DFT (PBEsol) run on Zr6FeGaSn in P-6, -1% biaxial strain in the (0001) plane finished: mean atomic volume = 19.8 Å³/atom
rev-vdW-DF2 run on SbAlCl6 in C2/m, no. 12 finished: mean atomic volume = 29.2 Å³/atom
DFT (PBEsol) run on RuZrSi in P-62m, no. 189, +4.5% uniaxial strain parallel to [11-20] finished: mean atomic volume = 15.9 Å³/atom; vs expt.: unstrained RuZrSi (P-62m): volume 15.78 Å³/atom (diffraction)
hybrid DFT (HSE06) run on chalcopyrite ZnSnP2 in I-42d, +2% biaxial strain in the (001) plane finished: mean atomic volume = 23.2 Å³/atom
DFT (r2SCAN) run on Bi2NaLiTe4 in P2/m, no. 10 finished: mean atomic volume = 31.5 Å³/atom
DFT (r2SCAN) run on NaC (sodium carbide) in Immm, no. 71 finished: mean atomic volume = 17.5 Å³/atom; vs expt.: volume 18.05 Å³/atom (diffraction)
MACE-MPA-0 (machine-learned potential) run on MgB2GeO6 in R-3, no. 148 finished: mean atomic volume = 9.0 Å³/atom
DFT (PBEsol) run on GaCd8Si in P1, no. 1 finished: mean atomic volume = 20.7 Å³/atom